* GeSiC2 (space group P-4m2): GGA-PBEsol ΔEf 0.05 eV atom⁻¹
* LaGeSi (space group P63/mmc): LDA ΔEf -0.67 eV atom⁻¹
* TaNb2CN2 (space group P-6m2): GGA-PBEsol ΔEf -0.99 eV atom⁻¹
* tetragonal HgNa2I4 (space group P-42m): PBEsol+D3(BJ) (remark: doubtful: it includes the strain energy of another functional's geometry) ΔEf -1.09 eV atom⁻¹
* TiWAlC (space group P-6m2): GGA-PBEsol ΔEf -0.50 eV atom⁻¹
* AlB2-type TiB2 (space group P6/mmm): r²SCAN (remark: doubtful: it includes the strain energy of another functional's geometry) ΔEf -1.11 eV atom⁻¹; vs lab value: formation enthalpy = -1.016 eV/atom (298 K, calorimetry)
* NbAs2 (space group C2/m): rev-vdW-DF2 ΔEf -0.53 eV atom⁻¹
* tetragonal InBSb2 (space group P-4m2): GGA-PBEsol ΔEf 0.40 eV atom⁻¹
* tetragonal AuNa2 (space group I4/mcm): optB88-vdW ΔEf -0.32 eV atom⁻¹
* cubic AsB3N4 (space group P-43m): GGA-PBEsol ΔEf -0.07 eV atom⁻¹
* cubic Al2CuCo (space group Fm-3m): GGA-PBE ΔEf -0.36 eV atom⁻¹
* rhombohedral Nb2ZrB6 (space group R-3m): PET-OMAD-S (machine-learned potential) ΔEf -0.89 eV atom⁻¹